Simulation summary

- Al6As5GaSb2 (space group R3m, #160): r²SCAN lowest optical phonon at the zone centre (negative if imaginary) 36.67 cm⁻¹, mean lattice thermal conductivity at 300 K 31.99 W/(m K), lattice thermal conductivity across the c axis at 300 K 38.62 W/(m K), lattice thermal conductivity along the c axis at 300 K 18.72 W/(m K), mean lattice thermal conductivity at 300 K with a single isotope of each element 32.47 W/(m K)
- InBNAs (space group R3m): GGA-PBEsol density of states within about 0.2 eV of the Fermi level 0.179 states/eV per atom
- C2Si2V3W (space group P3m1, #156): MS-PBEl calculated band gap 0.00 eV
- AuCo2Hf (space group P4/mmm, #123): rSCAN density of states within about 0.4 eV of the Fermi level 0.413 states/eV per atom, spin polarisation near the Fermi level -55.00 %, largest spin moment on one atom 0.777 μB
- Ga3Ge3SSb3Se2 (space group P31m, #157): SevenNet-0+D3(BJ) (machine-learned potential) bulk modulus 47 GPa
- Al2CuRh (space group Fm-3m, #225): vdW-DF3-opt2 volume 13.3 Å³ per atom
- Ba2BrCIN2 (space group Cm, #8), under an applied pressure of 6 GPa: SOGGA calculated band gap 3.65 eV
- AlGeLa (space group P-6m2, #187): LDA (remark: without LO-TO splitting) top optical phonon 349 cm⁻¹ [expt.: AlGeLa (body-centred tetragonal, I41md): highest zone-centre phonon = 353 cm⁻¹ (single crystal, 300 K, polarised Raman)]